Computed values

TaTiNi2 in P4/mmm was studied in LDA, where its E_f equals -0.23 eV atom⁻¹.
HfZrTiSe₆ in No. 149 (+1.5% biaxial strain in (0001), no Poisson relaxation) was studied in r²SCAN+D3(BJ), where its strain energy per atom equals 4.646 meV per atom and its mean in-plane stress σ_∥ (positive = tensile) equals 2.122 GPa.
Within r²SCAN, Hf6RhPb2 in P-62m (+1% uniaxial strain along [0001]) is found to have an a of 7.981 Å, a lattice parameter c of 3.525 Å, a ρ of 13.56 g/cm³, a nearest-neighbor distance averaged over all atoms of 2.856 Å, a shortest bond length from Hf to its first coordination sphere of 2.640 Å and a longest Hf bond length in the first coordination shell of 3.525 Å.
Rb₂Al₂PbSn in No. 99 (+4.5% shear, axes [110] and [001]) was studied in vdW-DF-C09 (remark: doubtful), where its mean density of states in a window of roughly ±0.2 eV centred on E_F equals 0.180 states/eV per atom.
C₄H₁₁NO₂S in No. 31 was studied in evGW@r²SCAN, where its theoretical minimum direct band gap equals 10.31 eV.
Within SCAN0, RbKNb₂O₆ in No. 38 is found to have a theoretical minimum direct band gap of 5.249 eV.
Within rVV10, CHN₅O₃ in No. 9 (uniaxial [001] strain of -2.4%) is found to have a strain energy per atom of 0.312 meV per atom and a uniaxial stress σ (positive in tension) of -0.378 GPa.
Na₂InGaTe₄ in No. 121 was studied in HSE, where its theoretical minimum direct band gap equals 1.358 eV and its directionally averaged hole effective mass (harmonic mean) equals 0.914 m₀.
Within PBEsol0, orthorhombic GeS in Pnma (+1.8% shear strain between [100] and [010]) is found to have a theoretical band gap E_g of 2.35 eV. Measurements on unstrained GeS (orthorhombic layered, Pnma) find a band gap of 1.69 eV (80 K, optical absorption).
Within r²SCAN+SOC, RbFeO₆I in No. 149 (external pressure of 5 GPa) is found to have a magnetization M of 0.22 μB per atom.
Within GGA-PBEsol, VCo₂Si₃ in No. 160 is found to have an E_f of -0.55 eV atom⁻¹.
Zr3Rh4Ni in P4/mmm was studied in MS1 (remark: doubtful: the average over energy may be far from the value at the Fermi level itself, and can even change the other way), where its mean density of states in a window of roughly ±0.2 eV centred on E_F equals 0.549 states/eV per atom.
wurtzite ZnS in P63mc (+3.6% shear strain between [1-100] and [11-20]) was studied in Stillinger-Weber (force field), where its strain energy per atom equals 1.887 meV per atom and its tangential stress equals 0.881 GPa.
C-type scandium oxide was studied in r²SCAN, where its cell volume per atom equals 12.0 Å³ per atom. Experimentally, it has a volume of 11.89 Å³/atom (296 K, diffraction).
HgCdS₂ in No. 160 was studied in PET-OMAD-S (machine-learned potential), where its E_f equals -0.41 eV atom⁻¹.
FeNi₇ in No. 187 was studied in LDA, where its atomic orbital magnetic moment (most magnetic element) equals 0.055 μ_B, its polycrystalline Poisson's ratio ν (Hill average) equals 0.327, its v_L (polycrystal) equals 6.319 km s⁻¹, its transverse wave speed c_T in a polycrystalline solid equals 3.207 km s⁻¹ and its Debye temperature derived from elastic moduli equals 494.3 K.
Cu₄ZnHgSn₂Se₆Te₂ in No. 8 (uniaxial [010] strain of -3%) was studied in HSE, where its theoretical band gap E_g equals 0.38 eV.
PNO2Cl6 in C2/m was studied in rev-vdW-DF2 (remark: doubtful), where its a equals 10.92 Å and its lattice parameter c equals 5.883 Å.
Within GGA-PBEsol, InAl₃P₂Sb₂ in No. 35 is found to have a theoretical band gap E_g of 0.48 eV.
ScFeC₂ in No. 38 (-0.8% (001) biaxial strain) was studied in GGA-PBEsol, where its theoretical band gap E_g equals 0.00 eV.
Within MACE-MPA-0 (machine-learned potential), CoInPd₄ in No. 6 is found to have a K_0 of 137 GPa.
Within r²SCAN, Pd₄NiAgSn₂ in No. 47 is found to have a mean density of states in a window of roughly ±0.2 eV centred on E_F of 0.439 states/eV per atom.
Within SevenNet-0 (machine-learned potential), LaPtIn₄Ga₂ in No. 123 is found to have a cell volume per atom of 23.5 Å³ per atom.
Fe₆CoNi₃ in No. 99 was studied in SevenNet-l3i5 (machine-learned potential), where its cell volume per atom equals 11.4 Å³ per atom.